PBEsol run on CoPt2Ni3Si6 (P4mm) finished: mean atomic volume = 12.4 A^3/atom
PBEsol run on trigonal AlIn5P5As (No. 156), [1-100] axis strained uniaxially by +1.6% finished: mean atomic volume = 25.1 A^3/atom
CHGNet 0.3.0 (machine-learned potential) run on Na3As-type Na3P finished: mean atomic volume = 23.6 A^3/atom; vs experiment: volume 23.32 Å³/atom (165 K, diffraction)
PBE run on orthorhombic Pt3Zn2La (No. 65), [010] axis strained uniaxially by +0.8% finished: mean atomic volume = 18.7 A^3/atom
MACE-MPA-0 (machine-learned potential) run on orthorhombic ordered PbZr0.5Hf0.5O3 (No. 25), biaxially strained by +1% in the (001) plane finished: mean atomic volume = 15.0 A^3/atom
PBEsol run on tetragonal LiInO (No. 123) finished: mean atomic volume = 13.2 A^3/atom
PBEsol run on VN (P63/mmc), -0.5% biaxial strain in the (0001) plane finished: mean atomic volume = 8.3 A^3/atom; vs experiment: unstrained VN (Fm-3m): volume 8.79 Å³/atom (diffraction)
PBEsol run on CoPt3Ni2Cu6 (Pmm2), +1.2% biaxial strain in the (100) plane finished: mean atomic volume = 12.4 A^3/atom
MACE-MPA-0+D3(BJ) (machine-learned potential) run on trigonal ordered Cd0.5Hg0.5Se (No. 156) finished: mean atomic volume = 29.3 A^3/atom
PET-OMat-S (machine-learned potential) run on TiMoMn2 (Fm-3m) finished: mean atomic volume = 13.1 A^3/atom
PET-OMAD-S (machine-learned potential) run on monoclinic Al2In4P5Sb (No. 6), [001] axis strained uniaxially by -4.5% finished: mean atomic volume = 24.3 A^3/atom
SevenNet-0+D3(BJ) (machine-learned potential) run on cubic TiBaO3 (No. 221) finished: mean atomic volume = 12.9 A^3/atom; vs experiment: volume 13.61 Å³/atom (diffraction)